Computed values

When AlBNAs (space group R3m, #160) is calculated with PET-OMat-S (machine-learned potential), the Voigt–Reuss–Hill shear modulus is 96.73 GPa, the Hill-averaged Young's modulus is 236.6 GPa, the elastic stiffness coefficient c11 is 311.2 GPa, the elastic stiffness coefficient c12 is 64.63 GPa, the elastic stiffness coefficient c13 is 52.45 GPa and the elastic stiffness coefficient c33 is 318.4 GPa. We ran PET-OMAD-S (machine-learned potential) on fcc calcium metal (at 6 GPa) and found that its Voigt–Reuss–Hill shear modulus is 12.16 GPa, its Hill-averaged Young's modulus is 32.64 GPa, its elastic stiffness coefficient c11 is 40.50 GPa, its elastic stiffness coefficient c12 is 31.30 GPa, its elastic stiffness coefficient c44 is 22.77 GPa and its VRH Poisson's ratio is 0.342. In the lab, Ca (Fm-3m) at ambient pressure shows a Young's modulus of 20.6 GPa, a C11 of 22.8 GPa (single crystal), a C12 of 18.2 GPa, a C44 of 14 GPa (single crystal) and a Poisson's ratio of 0.31 (polycrystal, 295 K). In the lab, Ca (fcc, Fm-3m) at ambient pressure shows a shear modulus of 7.36 GPa (298 K, annealed). When Zn2HgSeTe2 (space group I-4m2, #119) is calculated with DFT (PBEsol), the Voigt–Reuss–Hill shear modulus is 20.61 GPa, the Hill-averaged Young's modulus is 54.52 GPa, the elastic stiffness coefficient c11 is 84.21 GPa, the elastic stiffness coefficient c12 is 27.47 GPa and the elastic stiffness coefficient c13 is 42.68 GPa. When Li4BrCl3 (space group Pm-3m) is calculated with DFT (PBE), the Voigt–Reuss–Hill shear modulus is 18.96 GPa, the Hill-averaged Young's modulus is 46.95 GPa, the maximum zone-centre vibrational frequency of the computational cell is 271.6 cm⁻¹, the ΔE_mix vs. Fm-3m LiCl and Fm-3m LiBr is 11.76 meV/atom, the VRH Poisson's ratio is 0.238 and the polycrystalline longitudinal elastic wave velocity v_l is 4.741 km/s. When KZnSb (space group P63/mmc) is calculated with DFT (PBEsol), the Voigt–Reuss–Hill shear modulus is 19.68 GPa, the Hill-averaged Young's modulus is 47.85 GPa, the elastic stiffness coefficient c11 is 89.43 GPa, the elastic stiffness coefficient c12 is 27.64 GPa and the elastic stiffness coefficient c13 is 7.90 GPa. When ScInN2 (space group P3m1, #156) is calculated with DFT (PBEsol), the Voigt–Reuss–Hill shear modulus is 47.15 GPa, the Hill-averaged Young's modulus is 127.1 GPa, the elastic stiffness coefficient c11 is 225.7 GPa, the elastic stiffness coefficient c12 is 124.9 GPa and the elastic stiffness coefficient c13 is 106.9 GPa. When B2 RuTi (space group Pm-3m, #221) is calculated with SevenNet-0 (machine-learned potential), the Voigt–Reuss–Hill shear modulus is 51.28 GPa, the Hill-averaged Young's modulus is 142.4 GPa, the elastic stiffness coefficient c11 is 290.3 GPa, the elastic stiffness coefficient c12 is 173.5 GPa, the elastic stiffness coefficient c44 is 47.02 GPa and the VRH Poisson's ratio is 0.388. We ran PET-OMAD-S (machine-learned potential) on CsCl-type nickel monoaluminide (at 5 GPa) and found that its Voigt–Reuss–Hill shear modulus is 69.00 GPa, its Hill-averaged Young's modulus is 183.4 GPa, its elastic stiffness coefficient c11 is 214.8 GPa, its elastic stiffness coefficient c12 is 160.3 GPa, its elastic stiffness coefficient c44 is 126.1 GPa and its VRH Poisson's ratio is 0.329. In experiments on NiAl (B2, Pm-3m) at ambient pressure, the shear modulus is 71.5 GPa (298 K), the Young's modulus is 184 GPa (298 K) and the C11 is 212 GPa (single crystal, 298 K). In experiments on NiAl (Pm-3m) at ambient pressure, the C12 is 135.4 GPa (single crystal), the C44 is 116.8 GPa (single crystal) and the Poisson's ratio is 0.307. When strontium nitride hydride (Sr2NH) (space group R-3m, #166) is calculated with DFT (PBEsol), the Voigt–Reuss–Hill shear modulus is 31.52 GPa, the Hill-averaged Young's modulus is 76.45 GPa, the elastic stiffness coefficient c11 is 107.9 GPa, the elastic stiffness coefficient c12 is 26.75 GPa and the elastic stiffness coefficient c13 is 20.09 GPa. We ran MACE-MPA-0 (machine-learned potential) on RuNbWTa (space group F-43m, #216) and found that its Voigt–Reuss–Hill shear modulus is 111.7 GPa, its Hill-averaged Young's modulus is 300.8 GPa, its elastic stiffness coefficient c11 is 492.4 GPa, its elastic stiffness coefficient c12 is 244.8 GPa, its elastic stiffness coefficient c44 is 104.3 GPa and its VRH Poisson's ratio is 0.347. When strontium nitride bromide (Sr2NBr) (space group R-3m, #166) is calculated with DFT (PBEsol), the Voigt–Reuss–Hill shear modulus is 30.10 GPa, the Hill-averaged Young's modulus is 75.31 GPa, the elastic stiffness coefficient c11 is 95.75 GPa, the elastic stiffness coefficient c12 is 30.55 GPa, the elastic stiffness coefficient c13 is 27.77 GPa and the elastic stiffness coefficient c33 is 90.66 GPa. When HfGeO4 (space group Cmmm) is calculated with PET-OMat-S (machine-learned potential), the Voigt–Reuss–Hill shear modulus is 106.6 GPa, the Hill-averaged Young's modulus is 272.6 GPa, the VRH Poisson's ratio is 0.279, the polycrystalline longitudinal elastic wave velocity v_l is 6.701 km/s, the isotropic aggregate V_S is 3.710 km/s and the elastic Debye temperature θ_D is 549.0 K. We ran PET-OMAD-S (machine-learned potential) on BiMg6Sb3 (space group Cm, #8) and found that its Voigt–Reuss–Hill shear modulus is 18.01 GPa, its Hill-averaged Young's modulus is 47.41 GPa, its maximum zone-centre vibrational frequency of the computational cell is 283.0 cm⁻¹, its ΔE_mix vs. P-3m1 Mg3Sb2 and P-3m1 Mg3Bi2 is 2.273 meV/atom, its VRH Poisson's ratio is 0.316 and its polycrystalline longitudinal elastic wave velocity v_l is 3.828 km/s. We ran DFT (PBEsol) on GaAlP2 (space group P-4m2) and found that its Voigt–Reuss–Hill shear modulus is 49.16 GPa, its Hill-averaged Young's modulus is 124.0 GPa, its elastic stiffness coefficient c11 is 161.2 GPa, its elastic stiffness coefficient c12 is 33.92 GPa and its elastic stiffness coefficient c13 is 63.71 GPa. We ran DFT (PBEsol) on zinc-blende mercuric selenide and found that its Voigt–Reuss–Hill shear modulus is 14.20 GPa, its Hill-averaged Young's modulus is 39.01 GPa, its elastic stiffness coefficient c11 is 61.24 GPa, its elastic stiffness coefficient c12 is 46.54 GPa, its elastic stiffness coefficient c44 is 22.02 GPa and its maximum zone-centre vibrational frequency of the computational cell is 166.2 cm⁻¹. As measured, it has a shear modulus of 14.8 GPa (isotropic average of measured elastic constants), a C11 of 69 GPa (0 K, 10 MHz ultrasonic pulse-echo), a C12 of 51.9 GPa and a C44 of 23.07 GPa (0 K, 10 MHz ultrasonic pulse-echo). When TiTa3C4 (space group Pm-3m, #221) is calculated with PET-OMAD-S (machine-learned potential), the Voigt–Reuss–Hill shear modulus is 165.3 GPa, the Hill-averaged Young's modulus is 416.9 GPa, the maximum zone-centre vibrational frequency of the computational cell is 652.7 cm⁻¹, the ΔE_mix vs. Fm-3m TaC and Fm-3m TiC is -51.94 meV/atom, the VRH Poisson's ratio is 0.261 and the polycrystalline longitudinal elastic wave velocity v_l is 6.420 km/s. When B2PN (space group Cm) is calculated with PET-OMAD-S (machine-learned potential), the Voigt–Reuss–Hill shear modulus is 178.4 GPa, the Hill-averaged Young's modulus is 422.4 GPa, the maximum zone-centre vibrational frequency of the computational cell is 971.0 cm⁻¹, the ΔE_mix vs. P63mc BN and P63mc BP is 514.7 meV/atom, the VRH Poisson's ratio is 0.183 and the estimated Vickers hardness (empirical correlation) is 26.95 GPa. When wurtzite MgTe (space group P63mc) is calculated with DFT (PBEsol), the Voigt–Reuss–Hill shear modulus is 11.13 GPa, the Hill-averaged Young's modulus is 30.31 GPa, the elastic stiffness coefficient c11 is 52.57 GPa, the elastic stiffness coefficient c12 is 31.04 GPa and the elastic stiffness coefficient c13 is 26.26 GPa. We ran DFT (PBEsol) on AlScN2 (space group P3m1, #156) and found that its Voigt–Reuss–Hill shear modulus is 61.84 GPa, its Hill-averaged Young's modulus is 164.6 GPa, its elastic stiffness coefficient c11 is 270.6 GPa, its elastic stiffness coefficient c12 is 127.2 GPa and its elastic stiffness coefficient c13 is 133.1 GPa. When AgLiGe (space group P6_3/mmc, #194) is calculated with MACE-MPA-0 (machine-learned potential), the Voigt–Reuss–Hill shear modulus is 19.47 GPa, the Hill-averaged Young's modulus is 52.65 GPa, the VRH Poisson's ratio is 0.352, the polycrystalline longitudinal elastic wave velocity v_l is 3.756 km/s, the isotropic aggregate V_S is 1.796 km/s and the elastic Debye temperature θ_D is 233.0 K. We ran DFT (PBEsol) on cubic dirubidium selenide and found that its Voigt–Reuss–Hill shear modulus is 7.06 GPa, its Hill-averaged Young's modulus is 18.40 GPa, its elastic stiffness coefficient c11 is 26.92 GPa, its elastic stiffness coefficient c12 is 9.96 GPa and its elastic stiffness coefficient c44 is 6.24 GPa. We ran PET-OMAD-S (machine-learned potential) on B2 RhMg and found that its Voigt–Reuss–Hill shear modulus is 62.64 GPa, its Hill-averaged Young's modulus is 160.4 GPa, its elastic stiffness coefficient c11 is 180.0 GPa, its elastic stiffness coefficient c12 is 92.38 GPa, its elastic stiffness coefficient c44 is 79.58 GPa and its VRH Poisson's ratio is 0.280. When CuAu-ordered GaInSb2 (space group P-4m2) is calculated with DFT (PBEsol), the Voigt–Reuss–Hill shear modulus is 23.25 GPa, the Hill-averaged Young's modulus is 59.78 GPa, the elastic stiffness coefficient c11 is 79.34 GPa, the elastic stiffness coefficient c12 is 24.27 GPa, the elastic stiffness coefficient c13 is 35.67 GPa and the elastic stiffness coefficient c33 is 68.67 GPa. When MoGeSi (space group Fdd2, #43) is calculated with DFT (PBEsol), the Voigt–Reuss–Hill shear modulus is 100.6 GPa, the Hill-averaged Young's modulus is 257.4 GPa, the free-carrier plasma energy averaged over all directions is 2.228 eV, the direction-averaged resistivity scaling figure of merit (ρ_0λ) is 36.93 10⁻¹⁶ Ω m², the VRH Poisson's ratio is 0.279 and the polycrystalline longitudinal elastic wave velocity v_l is 6.508 km/s.